| compound | symmetry | theory | volume [Å³/atom] | observed |
|---|---|---|---|---|
| NaCuO | C2/m, no. 12 | r²SCAN | 16.5 | NaCuO (I4/m): volume 15.31 Å³/atom (diffraction) |